{"compound": "rhombohedral MnCo3", "space_group": "R-3m", "system": "-0.5% biaxial strain in the (0001) plane", "experiment": "unstrained Co0.75Mn0.25 (alloy, Fm-3m): ordered moment 0.6 μB (for Co, average moment)", "method": "revPBE", "density of states within about 0.2 eV of the Fermi level [states/eV per atom]": 1.099, "mean Fermi velocity [10⁵ m/s]": 2.940, "spin polarisation near the Fermi level [%]": -41.82, "largest spin moment on one atom [μB]": 2.832}
{"compound": "ordered W0.5Mo0.5S2", "system": "sheet", "method": "PBE", "lattice constant a [Å]": 3.190, "lattice constant b [Å]": 5.528, "mean distance to the nearest neighbour [Å]": 2.416, "height between the outermost atoms [Å]": 3.133, "shortest distance from S to its first shell of neighbours [Å]": 2.413, "longest distance from S to its first shell of neighbours [Å]": 2.423}
{"compound": "cubic FeCoPd2", "space_group": "Fm-3m", "method": "EAM (force field)", "bulk modulus [GPa]": 168}
{"compound": "IrNiCu4Ga4", "space_group": "P4mm", "system": "-1.5% uniaxial strain along [001]", "method": "SevenNet-l3i5 (machine-learned potential)", "volume [Å³/atom]": 13.3}
{"compound": "tetragonal NdInOS", "space_group": "P4/nmm", "method": "MACE-MPA-0 (machine-learned potential)", "formation energy [eV/atom]": -1.88}
{"compound": "triclinic Sc8InGaAl2N12", "space_group": "P-1", "system": "-4.5% biaxial strain in the (001) plane, other dimensions held", "method": "HSE06", "calculated smallest direct gap [eV]": 1.678}
{"compound": "orthorhombic HfSi", "space_group": "Cmmm", "method": "PBEsol", "lowest optical phonon at the zone centre (negative if imaginary) [cm⁻¹]": 97.17}
{"compound": "3R-AgCrO2", "method": "r2SCAN", "net magnetic moment [μB/atom]": 0.75}